Computed values

Task: estimate the PBEsol result for LiZnF3 (Pnma, orthorhombic).
Answer: CBM effective mass 0.54 m_e

Q: What does PBEsol give for ordered Ge0.2Si0.8C (I-4, tetragonal) (-2% uniaxial strain along [110])?
A: The computed E_gap is 1.11 eV.

Q: What does PET-MAD-S 1.6 (machine-learned potential) give for Au4Ag (R-3m, rhombohedral)?
A: The volume is 17.7 Å3/atom.

Q: What does PBEsol give for ZrTaSi4 (C2/m)?
A: The volume is 15.5 Å3/atom.

Task: estimate the CHGNet 0.3.0 (machine-learned potential) result for Hg2ZnTe3 (Imm2, orthorhombic) (+2% uniaxial strain along [010]) (remark: doubtful: it relaxed to a cell whose proportions differ from the given one's by over 8%).
Answer: volume 34.1 Å3/atom

Task: estimate the LDA result for FePtNi6 (P4/mmm, tetragonal) (+3.38% shear strain between [100] and [001]).
Answer: computed E_gap 0.00 eV

Q: What does PBE give for a two-dimensional crystal of MoSTe?
A: The computed smallest direct gap is 0.395 eV.

Task: estimate the LDA result for PbBi2ZrO6 (R3, rhombohedral) (R3 order with 20% unlike pairs).
Answer: computed E_gap 1.87 eV

Q: What does PBE+D3 give for Te (Pm-3m) (remark: doubtful)?
A: The E − E(P3121) is 23.81 meV per atom.

Task: estimate the PBE0 result for Nb2O5 (C2/m, monoclinic).
Answer: computed smallest direct gap 4.800 eV
Experimentally, Nb2O5 (orthorhombic, Pbam) has a band gap of 3.5 eV.

Task: estimate the r2SCAN result for HfV3Si8 (Amm2, orthorhombic) (on the lattice of HfTi3Si8).
Answer: computed E_gap 0.00 eV

Task: estimate the GFN1-xTB (tight binding) result for zinc-blende SiGe (F-43m).
Answer: computed smallest direct gap 1.857 eV

Q: What does mBJ give for Cd5S3Se2 (R3m)?
A: The computed E_gap is 2.12 eV.

Q: What does CHGNet 0.3.0 (machine-learned potential) give for ordered In0.75Ga0.25N (Pm, monoclinic) (+1.2% shear strain between [010] and [100]) (remark: without LO-TO splitting)?
A: The highest optical phonon frequency at Γ is 504 1/cm.

Q: What does PBEsol give for cubic HfB?
A: The volume is 13.7 Å3/atom.

Task: estimate the r2SCAN+D3(BJ) result for InAl2Sb2As (P3m1, trigonal) (at 6 GPa).
Answer: CBM effective mass 0.11 m_e

Task: estimate the LDA+U result for Y2HfTiO7 (Cm, monoclinic) (-3% biaxial strain in the (010) plane).
Answer: CBM effective mass 2.53 m_e

Q: What does PW91 give for Ca3ZrCAs2 (P-6m2, hexagonal) (remark: doubtful)?
A: The density of states within about 0.2 eV of the Fermi energy is 0.427 states/eV per atom.

Q: What does PBEsol give for Pb2SnZr3O9 (P-3m1, trigonal)?
A: The formation energy is -2.45 eV per atom.

Q: What does GFN1-xTB (tight binding) give for ordered AlP0.5As0.25Sb0.25 (Pmm2, orthorhombic) (+3% uniaxial strain along [001], other dimensions held)?
A: The lowest Γ-point phonon frequency excluding acoustic modes (imaginary reported as negative) is 45.20 1/cm.

Q: What does PBE+D3(BJ) give for GaN (P-6m2, hexagonal)?
A: The volume is 10.2 Å3/atom.
Experiment gives GaN (P63mc) a volume of 11.52 Å³/atom (diffraction).

Task: estimate the r2SCAN result for GeSn2N4 (P21/m) (+3% uniaxial strain along [001]).
Answer: volume 15.4 Å3/atom

Q: What does r2SCAN give for hexagonal Gd2O3 (P-3m1, trigonal) (-3% uniaxial strain along [1-100])?
A: The net magnetization is 2.80 μB per atom.

Task: estimate the r2SCAN+rVV10 result for SrGeS2 (Pmc21, orthorhombic) (remark: doubtful: it includes the strain energy of another functional's geometry).
Answer: formation energy -1.43 eV per atom

Q: What does PET-OMat-S (machine-learned potential) give for Fe2Co (Fmmm, orthorhombic) (-1.5% biaxial strain in the (010) plane)?
A: The volume is 11.2 Å3/atom.

Q: What does PBEsol give for Ti6Ni16Ge7 (Fm-3m, cubic) (+2.4% biaxial strain in the (110) plane)?
A: The mass density is 7.866 g/cc, the mean NN distance is 2.383 Å, the shortest Ti–neighbor distance in the first coordination shell is 2.610 Å, the maximum distance from Ti to its first-shell neighbors is 3.436 Å and the lattice strain perpendicular to the (110) planes is -2.026 %.

Task: estimate the PBEsol result for BAl2As2Sb (Imm2, orthorhombic).
Answer: mass density 4.373 g/cc, mean NN distance 2.250 Å, cell parameter a 3.890 Å, b 11.68 Å, c lattice constant 5.621 Å and mean distance between the boron site and the 4 closest atoms 2.208 Å

Task: estimate the PBE result for LiGdOS (P4/nmm, tetragonal) (-1% biaxial strain in the (001) plane).
Answer: lattice strain perpendicular to the (001) planes 0.709 %

Task: estimate the PET-OMat-S (machine-learned potential) result for BaPbMn2O6 (P-6m2, hexagonal).
Answer: volume 13.9 Å3/atom

Task: estimate the r2SCAN result for VFeO2F2 (Pmc21, orthorhombic).
Answer: computed E_CBM − E_VBM over the mesh k-points only (may exceed the true E_g, taken as 0 if below 0.1 eV) 0.00 eV

Task: estimate the r2SCAN result for Pb2TiSnO6 (P4/mmm, tetragonal) (remark: doubtful).
Answer: CBM effective mass 0.77 m_e

Q: What does PBE give for YLuSi2O7 (C2, monoclinic)?
A: The computed smallest direct gap is 4.897 eV.